Simulation summary

HSE12 run on teepleite (Na2H4BO4Cl), iodine-on-chlorine substitution, 1-in-4 replacement finished: calculated maximum bandgap in the neighbourhood of the Fermi energy = 6.695 eV, calculated energy of the lowest unoccupied state relative to the highest occupied state = 6.695 eV
r²SCAN run on Fe4Mn3(11-20) surface [R3m], 4.9 Å thick film (remark: not the ground state) finished: electronic DOS in a window of about ±0.2 eV centered on the Fermi energy = 0.681 states/eV per atom, spin polarization around the Fermi energy = -47.57 %, highest spin moment of any atom = 4.227 μ_B
r²SCAN run on Ga6Sr [P4/nbm] (remark: doubtful) finished: electronic DOS in a window of about ±0.4 eV centered on the Fermi energy = 0.258 states/eV per atom
GGA-PBEsol run on TiVO4 [Pmc21], Fe substituting for V, 1 in 4 (remark: doubtful: the moment doesn't fit the electron count, so bands are partly filled on this k-mesh) finished: electronic DOS in a window of about ±0.4 eV centered on the Fermi energy = 0.267 states/eV per atom, spin polarization around the Fermi energy = -18.68 %, net spin magnetisation per cell = 5.391 μ_B, highest spin moment of any atom = 3.363 μ_B
HSEsol run on ordered Hf0.75Ti0.25Se2 [R-3m], atomically thin sheet, 1L finished: calculated electronic band gap = 0.81 eV
r²SCAN run on Ni2PtFe6Mn [P4mm], cobalt-on-iron substitution (next to 4 Fe and 8 Ni), 8.33% Co-doped finished: a-axis lattice constant = 2.656 Å, c = 17.53 Å, average bond length at the dopant site (12 nearest neighbors) = 2.548 Å, volume change per atom = -0.454 %
r2SCAN+D3(BJ)-ATM run on ordered K0.5Na0.5SnCl3 [R3], neutral tin vacancy (3-fold site), 30-atom simulation cell finished: calculated energy of the lowest unoccupied state relative to the highest occupied state = 1.699 eV
rev-vdW-DF2 run on halite (NaCl) finished: volume per atom = 22.0 Å³ per atom [observed: volume = 22.19 Å³/atom (diffraction)]